Simulation summary

## CsCl-type TiFe
r2SCAN+D3 results
cell volume per atom: 12.5 Å3/atom
lab value: volume 13.18 Å³/atom (diffraction)